{"formula": "hexagonal AgCd", "sg": "P-6m2", "case": "1 + 1 superlattice", "experiment": "AgCd (Pm-3m): volume = 18.46 Å³/atom (diffraction)", "xc": "PET-MAD-S 1.6 (machine-learned potential)", "V/N [Å³/atom]": 18.9}
{"formula": "rhombohedral AsBInN", "sg": "R3m", "xc": "r2SCAN", "V/N [Å³/atom]": 14.9}
{"formula": "fcc Ca", "sg": "Fm-3m", "experiment": "volume = 43.63 Å³/atom (299 K, diffraction)", "xc": "SCAN", "V/N [Å³/atom]": 42.5}
{"formula": "orthorhombic Pb₂S₂SeSn₂Te", "sg": "Pmm2", "case": "1 + 1 superlattice", "xc": "MACE-MPA-0 (machine-learned potential)", "V/N [Å³/atom]": 30.1}
{"formula": "trigonal C₂Cs₂Pt", "sg": "P-3m1", "experiment": "volume = 28.71 Å³/atom (diffraction)", "xc": "PET-MAD-S 1.6 (machine-learned potential)", "V/N [Å³/atom]": 29.0}
{"formula": "tetragonal BaO₆SrTi₂", "sg": "P4/mmm", "case": "2 + 2 superlattice", "xc": "PBEsol", "V/N [Å³/atom]": 12.2}
{"formula": "FeCoPt2Pd2Ni2", "sg": "Pmmm", "case": "2 + 2 superlattice", "xc": "MACE-MPA-0 (machine-learned potential)", "V/N [Å³/atom]": 13.6}
{"formula": "orthorhombic Al₂As₂InP", "sg": "Imm2", "xc": "PBE", "V/N [Å³/atom]": 24.4}
{"formula": "tetragonal O₄SiSn", "sg": "P-42₁m", "xc": "PBEsol", "V/N [Å³/atom]": 9.9}
{"formula": "tetragonal GeO₂", "sg": "I4₁/amd", "experiment": "GeO2 (P42/mnm): volume = 9.23 Å³/atom (diffraction)", "xc": "rigid-ion Morse (force field)", "V/N [Å³/atom]": 10.2}
{"formula": "FeNiB2", "sg": "Amm2", "xc": "SevenNet-l3i5 (machine-learned potential)", "V/N [Å³/atom]": 8.2}
{"formula": "cubic Pt", "sg": "Fm-3m", "experiment": "volume = 15.08 Å³/atom (diffraction)", "xc": "PET-OMAD-S (machine-learned potential)", "V/N [Å³/atom]": 15.0}
{"formula": "HfTiV2C2N2", "sg": "P4/mmm", "case": "2 + 2 superlattice", "xc": "PBEsol", "V/N [Å³/atom]": 9.8}
{"formula": "InAlPSb", "sg": "P3m1", "xc": "SevenNet-0 (machine-learned potential)", "V/N [Å³/atom]": 28.5}
{"formula": "trigonal Al₂BrILi₂P₂", "sg": "P3m1", "case": "2 + 2 superlattice", "xc": "PBEsol", "V/N [Å³/atom]": 25.0}
{"formula": "trigonal GaLiS₂", "sg": "P-3m1", "experiment": "GaLiS2 (Pna21): volume = 19.90 Å³/atom (diffraction)", "xc": "PBE+D3", "V/N [Å³/atom]": 16.3}